| Compound | Space group | Case | Functional | Remark | Computed E_g^dir [eV] | experimental value |
|---|---|---|---|---|---|---|
| W2MoS4Te2 | Cm | sheet, 2-layer-thick film | HSE06+D3 | - | 1.006 | - |
| HfTi2Se6 | P-31m | - | HSE06+D3(BJ) | doubtful | 0.957 | - |
| cubic CaF2 (311) | - | 9.8 Å thick film | r2SCAN | - | 6.737 | bulk CaF2 (Fm-3m): smallest direct gap 12.1 eV (far-UV reflectance) |
| Ag2Zn2TeO6 | C2/m | - | N12-SX | - | 2.236 | - |
| Sb2Te5 | C2/m | sheet, number of layers: 1 | HISS+SOC | - | 1.427 | - |
| KScS2 | R-3m | - | PBEsol | - | 2.426 | - |
| LiMgCl2Br (010) | P21/m | 7.5 Å thick film | WC | - | 5.414 | - |
| Pb3Sn2Se2Te3 | C2/m | (100) surface, 19.1 Å film | HSE12 | - | 0.621 | - |
| rh-In2O3 (11-20) | - | 8.3 Å thick film | HISS | - | 2.922 | bulk In2O3 (cubic bixbyite, Ia-3): band gap 2.7 eV (single crystal, photoemission) |
| LuSeO3F (010) | P21/m | 10.3 Å thick film | HISS | - | 6.033 | - |
| MgCdZnTe3 (010) | Cm | 6.7 Å thick film | HSE06 | - | 2.713 | - |
| Sn2HfSiO6 | R3 | sheet, 3-layer-thick film | HSEsol | - | 3.911 | - |